Simulation summary

AuGaBr4 in C2/m by PBE+D3(BJ) -> average volume per atom 28.7 Å³ per atom
cubic KNbO3, +1.2% strain applied along the [111] axis by PET-MAD-S 1.6 (machine-learned potential) -> average volume per atom 12.9 Å³ per atom; vs lab value: unstrained KNbO3 (P4mm): volume 12.98 Å³/atom (diffraction)
ZrTiS2Se2 in P3m1, -1.5% equibiaxial strain in (0001) by PBE+D3(BJ)-ATM -> average volume per atom 21.0 Å³ per atom
Cs2FeS2 in Ibam by revPBE -> average volume per atom 34.3 Å³ per atom
Ga3AlP4 in Amm2, -0.75% equibiaxial strain in (001) by DFT (PBEsol) -> average volume per atom 20.0 Å³ per atom
CaRh2 in Fd-3m, 10 GPa by DFT (PBE) -> average volume per atom 16.8 Å³ per atom
hcp Hf in P6_3/mmc by DFT (LDA) (remark: doubtful) -> average volume per atom 20.9 Å³ per atom; vs lab value: volume 22.35 Å³/atom (diffraction)
In4GaAs5 in R3m, 2 GPa by revPBE -> average volume per atom 28.6 Å³ per atom
orthorhombic perovskite BaTiO3, +1.5% equibiaxial strain in (001) by rigid-ion Morse (force field) (remark: doubtful) -> average volume per atom 13.1 Å³ per atom; vs lab value: unstrained BaTiO3 (Amm2): volume 12.87 Å³/atom (diffraction)
In4PAsSb2 in I-4, -0.75% biaxial strain in the (001) plane by DFT (LDA) -> average volume per atom 29.5 Å³ per atom
ScSi2NbO8 in I-4m2, -1.2% equibiaxial strain in (110) by MACE-MPA-0 (machine-learned potential) -> average volume per atom 10.7 Å³ per atom
YGaN2 in P3m1, -1.2% biaxial strain in the (0001) plane by DFT (PBE) -> average volume per atom 15.1 Å³ per atom
K2BrI in P4/mmm by DFT (PBE) -> average volume per atom 37.0 Å³ per atom
PtSi5C5Sn in P3m1, +2.4% strain applied along the [1-100] axis by PET-OMat-S (machine-learned potential) -> average volume per atom 12.8 Å³ per atom
hcp Pd by DFT (PBEsol) -> average volume per atom 14.6 Å³ per atom; vs lab value: Pd (Fm-3m): volume 14.71 Å³/atom (diffraction)
ZrMoO5 in Pmn21 by PET-OMAD-S (machine-learned potential) -> average volume per atom 14.3 Å³ per atom
ScLiZr2O6 in I-42m by DFT (PBEsol) -> average volume per atom 12.3 Å³ per atom
HfZr4N5 in I4/m by DFT (PBEsol) -> average volume per atom 11.7 Å³ per atom
Mg2CdHg3O6 in P3m1 by DFT (PBE) -> average volume per atom 13.0 Å³ per atom
cubic CeO2 by PET-OMat-S (machine-learned potential) -> average volume per atom 13.6 Å³ per atom; vs lab value: volume 13.19 Å³/atom (295 K, diffraction)
sigma-phase Ta2Al, +1% strain applied along the [110] axis by MACE-MPA-0 (machine-learned potential) -> average volume per atom 17.2 Å³ per atom
SiO2 in P3121, +1.2% biaxial strain in the (0001) plane by DFT (r2SCAN) -> average volume per atom 12.9 Å³ per atom; vs lab value: unstrained SiO2 (P3221): volume 12.54 Å³/atom (diffraction)
Ta2Se5 in Cmmm by DFT (r2SCAN) -> average volume per atom 28.3 Å³ per atom
Ni2H in R-3m, -0.5% uniaxial strain along [0001] by PET-OMat-S (machine-learned potential) -> average volume per atom 7.8 Å³ per atom